Calculated properties

SnCdTeSe (Cm)
functional: SevenNet-0 (machine-learned potential)
volume: 29.1 A^3/atom

ordered Sc<sub>0.5</sub>Al<sub>0.5</sub>N (Cm), uniaxial strain ε = +3% along [001]
functional: GGA-PBE
remark: doubtful
hole conductivity effective mass (directional harmonic mean): 2.425 mₑ

Zn<sub>2</sub>InN (Cmcm)
functional: revPBE
volume: 17.3 A^3/atom

MnSe (R-3m)
functional: GGA-PBE
unit-cell parameter a: 3.820 Å
unit-cell parameter c: 9.308 Å
theoretical density: 5.670 g/cm^3
average nearest-neighbor distance: 2.697 Å
min. Mn–1NN distance: 2.697 Å
longest Mn bond length in the first coordination shell: 2.697 Å
expt.: MnSe (α, NaCl type, Fm-3m): density 5.47 g/cm³ (X-ray lattice constant)

BaCd<sub>3</sub>Te<sub>4</sub> (Pm-3m)
functional: GGA-PBE
heat of formation: -0.48 eV per atom

ordered W<sub>0.5</sub>Mo<sub>0.5</sub>PAs (Cm), (100) biaxial strain, ε = +1%
functional: GGA-PBEsol
volume: 15.8 A^3/atom

BAlAsSb (Pmm2)
functional: GGA-PBEsol
frequency of the lowest Γ-point optical mode (negative values denote imaginary frequencies): 63.83 1/cm

cubic perovskite KSnI3 (Pm-3m), at 6 GPa
functional: r²SCAN
volume: 38.6 A^3/atom

ordered TaW<sub>1.5</sub>Mo<sub>0.5</sub>C<sub>3</sub> (Cm)
functional: PET-OMat-S (machine-learned potential)
Hill-averaged shear modulus G<sub>H</sub>: 213.1 GPa
Young's modulus E in the Hill approximation: 527.9 GPa
ν<sub>VRH</sub>: 0.238
longitudinal acoustic velocity (polycrystalline average): 6.707 km/s
aggregate shear-wave velocity V<sub>S</sub>: 3.930 km/s
Θ<sub>D</sub> (elastic): 586.1 K

Nb<sub>3</sub>WS<sub>4</sub>Se<sub>4</sub>, nanosheet
functional: GGA-PBE
density of states within about 0.2 eV of the Fermi energy: 0.605 states/eV per atom

PtNiSi2 (Pmn21), +3% uniaxial strain along [010], other dimensions held
functional: optB88-vdW
density of states within about 0.2 eV of the Fermi energy: 0.283 states/eV per atom

LaMnGa2 (P4/mmm), -2.4% biaxial strain in the (001) plane
functional: MACE-MPA-0 (machine-learned potential)
E(ε) − E(0): 6.119 meV/atom
avg. in-plane stress (+ = tension): -1.919 GPa

LaGe (Pnma)
functional: GGA-PBE
density of states within about 0.2 eV of the Fermi energy: 0.855 states/eV per atom

ordered Hf<sub>0.5</sub>Zr<sub>0.5</sub>S<sub>2</sub> (P2/m), (100) biaxial strain, ε = +2%
functional: r2SCAN+rVV10
hole conductivity effective mass (directional harmonic mean): 0.685 mₑ

TiSi (Cmmm)
functional: LDA
volume: 13.8 A^3/atom

CrNiSiO<sub>5</sub> (C2/c)
functional: PBE+U
magnetic moment: 0.50 μ_B/atom

Bi₂SSeTe, ultrathin sheet, +1.5% in-plane biaxial strain
functional: PBE+D3
remark: without LO-TO splitting
highest Γ-point phonon frequency: 214 1/cm

NaCuCr<sub>2</sub>F<sub>8</sub> (Immm)
functional: GGA-PBEsol
magnetic moment: 0.50 μ_B/atom

CaAu<sub>2</sub>In (Fm-3m)
functional: GGA-PBE
density of states within about 0.2 eV of the Fermi energy: 0.381 states/eV per atom
mean Fermi speed: 9.419 10⁵ m/s
Drude plasma energy ħω_p averaged over directions: 6.440 eV
direction-averaged resistivity scaling figure of merit (ρ<sub>0λ</sub>): 11.67 10⁻¹⁶ Ω m²

LaLuS3 (P21/m)
functional: MACE-MPA-0+D3(BJ) (machine-learned potential)
heat of formation: -2.19 eV per atom

rock-salt CoO (Fm-3m)
functional: LDA
remark: not the ground state; doubtful: it includes the strain energy of another functional's geometry
heat of formation: -0.65 eV per atom
expt.: formation enthalpy -237.7 kJ/mol (298 K, Kubaschewski thermochemical tables)

hcp silver (P6<sub>3</sub>/mmc)
functional: r²SCAN
frequency of the lowest Γ-point optical mode (negative values denote imaginary frequencies): 68.98 1/cm

CsTiBr<sub>3</sub> (P6<sub>3</sub>/mmc), uniaxial strain ε = +2% along [1-100]
functional: GGA-PBE
density of states within about 0.2 eV of the Fermi energy: 0.730 states/eV per atom
spin polarization near the Fermi level: 82.65 %
maximum atom-resolved spin moment: 1.151 μB
E(ε) − E(0): 0.415 meV/atom
σ (uniaxial, tension positive): 0.300 GPa

ordered Ba<sub>0.5</sub>Sr<sub>0.5</sub>TiS<sub>3</sub> (P4/mmm)
functional: SevenNet-l3i5 (machine-learned potential)
remark: without LO-TO splitting
highest Γ-point phonon frequency: 418 1/cm